Computed values

formula; symmetry; system; method; remark; result; expt.
triclinic Li₂ZnGeTe₂Se₂; P1, #1; -; vdW-DF-C09; -; directionally averaged hole effective mass (harmonic mean) 0.342 m_e; -
Lu2AsBi; R-3m; -; HISS+SOC; without LO-TO splitting; maximum zone-center phonon frequency (no LO-TO splitting) 171 1/cm; -
B2 RuZr; -; -; r²SCAN+D3(BJ); -; computed bandgap 0.0 eV; -
Zr2Ni2Ga; Cmmm; -; PBEsol; -; volume 16 Å³ per atom; -
monoclinic Mg₂ZnO₃; C2/c, #15; -; HSEsol; -; computed minimum direct energy gap 4.791 eV; -
rock-salt SrO; -; -; r²SCAN+D3(BJ); -; static dielectric constant ε_0 16; static permittivity 13.3 (cubic)
hexagonal W₄GaC₂As; P6̄m2, #187; -; r2SCAN; -; volume 13 Å³ per atom; -
tetragonal YCu₂GeAs; I4mm, #107; lattice parameters set to YRu₂GeAs values; PBEsol; -; frequency of the lowest Γ-point optical mode (negative values denote imaginary frequencies) -86.45 1/cm; -
rhombohedral Hf₂ZrN₂; R3̄m, #166; -; PBEsol; -; "density of states within about 0.2 eV of the Fermi energy 0.399 states/eV per atom; Voigt–Reuss–Hill shear modulus 132.7 GPa; Young's modulus (Voigt–Reuss–Hill average) 330.0 GPa; c11 408.5 GPa; c12 94.41 GPa; c13 133.6 GPa"; -
fluorite-type PtSn2; Fm-3m; +2% biaxial strain in the (111) plane; HSE06; -; "density of states within about 0.2 eV of the Fermi energy 0.289 states/eV per atom; average electron speed at the Fermi level 10.21 10⁵ m/s; ΔE vs. the undeformed cell 8.425 meV per atom; direction-averaged in-plane stress σ_ip (positive for tension) 2.985 GPa"; -
AlB3N3P; R3m; -; HSE06; without LO-TO splitting; maximum zone-center phonon frequency (no LO-TO splitting) 1176 1/cm; -
monoclinic InGa₂PSb₂; Cm, #8; -; PBEsol; -; Debye temperature from elastic constants 262.7 K; -
Sc4CS3; Cmmm; -; r2SCAN; -; "λ_ep 0.299; mean free path l_e of conduction electrons at 300 K 7.867 nm"; -
isoferroplatinum (FePt₃); -; -1.6% (001) biaxial strain; PBEsol; not the ground state; volume 14 Å³ per atom; unstrained FePt3 (Pm-3m): volume 14.42 Å³/atom (diffraction)
Ti4S5Te3; P3m1; +2.4% uniaxial strain along [11-20], other dimensions held; r²SCAN+D3(BJ); -; frequency of the lowest Γ-point optical mode (negative values denote imaginary frequencies) 14.79 1/cm; -
tetragonal ZrSc₃In₂Al₂; I4mm, #107; -; PET-MAD-S 1.6 (machine-learned potential); -; "Voigt–Reuss–Hill shear modulus 44.40 GPa; Young's modulus (Voigt–Reuss–Hill average) 110.4 GPa; maximum zone-centre phonon frequency ω_max of the modelled cell 303.6 1/cm; ΔE_mix vs. P4/mmm Zr₂InAl and P4/mmm Sc₂InAl 10.10 meV per atom; Poisson's ratio ν_H in the Hill approximation 0.243; speed of sound (longitudinal, polycrystalline) 5.056 km s⁻¹"; -
AlN; F-43m; +3% biaxial strain in the (001) plane; mBEEF; -; computed minimum direct energy gap 4.666 eV; AlN (F-43m): smallest direct gap 5.93 eV (film, spectroscopic ellipsometry)
Ba2F5; Ibam; -; r2SCAN; -; "length of lattice vector a 6.944 angstrom; cell parameter along the b axis 13.70 angstrom; lattice constant c 4.952 angstrom; density 5.212 g/cm^3; ⟨d_NN⟩ 2.561 angstrom"; -
orthorhombic Sr₂HfO₄; Pbam, #55; -; GW (G0W0 from PBEsol); -; computed bandgap 5.0 eV; -
In7P3As3Sb; R3m; -; PET-MAD-S 1.6 (machine-learned potential); -; heat of formation -0.3 eV atom⁻¹; -
tetragonal LaRh₂Si₂P; I4/mmm, #139; -; r²SCAN+SOC; -; heat of formation -1.0 eV atom⁻¹; -
orthorhombic ordered W₀.₅Mo₀.₅Ru; Cmmm, #65; -; OFR2; -; "density of states within about 0.2 eV of the Fermi energy 1.002 states/eV per atom; average electron speed at the Fermi level 5.075 10⁵ m/s"; -
ZrSn2C3; Imm2; -; mBJ; -; computed minimum direct energy gap 1.902 eV; -
tetragonal ordered Mg₀.₄Zn₀.₆Te; I4/mmm, #139; -; r2SCAN; -; density of states within about 0.2 eV of the Fermi energy 0.306 states/eV per atom; -
SrRhO6I; P312; -; r²SCAN+D3(BJ)-ATM; -; "frequency of the lowest Γ-point optical mode (negative values denote imaginary frequencies) 131.8 1/cm; one-third of the trace of the high-frequency dielectric tensor 4.375; n_∞ (orientational average) 2.092; signed birefringence (n_ε − n_ω) -0.492"; -
triclinic ordered InTe₀.₅S₂.₅; P1, #1; -; MVS; -; average electron effective mass 1.00 m_e; -
tetragonal RuCu; I4₁/amd, #141; -; PET-OMat-S (machine-learned potential); -; frequency of the lowest Γ-point optical mode (negative values denote imaginary frequencies) 151.4 1/cm; -
cubic SbRh₃; Pm3̄m, #221; -2.4% (001) biaxial strain; PET-OMat-S (machine-learned potential); -; volume 15 Å³ per atom; -
hexagonal FrMnCl₃; P6₃/mmc, #194; -; r2SCAN; not the ground state; volume 30 Å³ per atom; -
rhombohedral LiAgTaNbO₆; R3, #146; -; PBEsol; -; "c44 47.85 GPa; maximum zone-centre phonon frequency ω_max of the modelled cell 882.4 1/cm; ΔE_mix vs. R3 LiAgTa₂O₆ and R3 LiAgNb₂O₆ 1.336 meV per atom; Poisson's ratio ν_H in the Hill approximation 0.314; speed of sound (longitudinal, polycrystalline) 5.391 km s⁻¹; polycrystalline transverse sound velocity 2.805 km s⁻¹"; -
orthorhombic BeCd₃S₂Te₂; Fmm2, #42; -; PBEsol; -; volume 26 Å³ per atom; -
Ag2Au; I4/mmm; on the lattice of Pd2Au; HSE06; -; computed bandgap 0.0 eV; -